PBEsol predicts that ZnHgSn2O6 (space group R3) (lattice parameters set to ZnHgPb2O6 values) (remark: without LO-TO splitting) has a top optical phonon of 562 cm⁻¹.
PBEsol gives NbCoGa2 (space group P4/mmm) (-3% strain along the [100] axis, no transverse cell relaxation) (remark: without LO-TO splitting) a top optical phonon of 269 cm⁻¹.
PBEsol gives Hf2CoZnGe2 (space group P3m1) (remark: without LO-TO splitting) a top optical phonon of 259 cm⁻¹.
r²SCAN predicts that ZrMo2O8 (space group C2/c) (-0.8% uniaxial strain parallel to [010]) (remark: without LO-TO splitting) has a top optical phonon of 1024 cm⁻¹.
PET-OMat-S (machine-learned potential) predicts that ordered RuGe0.25Si0.75 (space group R3) (remark: without LO-TO splitting) has a top optical phonon of 420 cm⁻¹.
PBEsol gives PtS (space group P42/m) (-1.5% uniaxial strain parallel to [110]) (remark: without LO-TO splitting) a top optical phonon of 448 cm⁻¹.
SevenNet-0 (machine-learned potential) predicts that CoFeO3 (space group R3c) (remark: without LO-TO splitting) has a top optical phonon of 510 cm⁻¹.
rVV10 gives HfTiSe2Te2 (space group P3m1) (remark: without LO-TO splitting) a top optical phonon of 264 cm⁻¹.
HSE06 predicts that hexagonal ZrO ([0001]–[1-100] shear strain: +3.6%) (remark: without LO-TO splitting) has a top optical phonon of 542 cm⁻¹.
BEEF-vdW gives Nb2Rh (space group I4/mcm) (remark: without LO-TO splitting) a top optical phonon of 304 cm⁻¹.
LDA gives Ti2ZnCl4 (space group C2/m) (under 2 GPa pressure) (remark: without LO-TO splitting) a top optical phonon of 420 cm⁻¹.
PBEsol predicts that beta-TaNO (space group P21/c) (-0.8% biaxial strain in the (010) plane) (remark: without LO-TO splitting) has a top optical phonon of 832 cm⁻¹. Experiment gives unstrained TaNO (P21/c) a highest zone-centre phonon of 835 cm⁻¹ (powder, Raman at ambient conditions).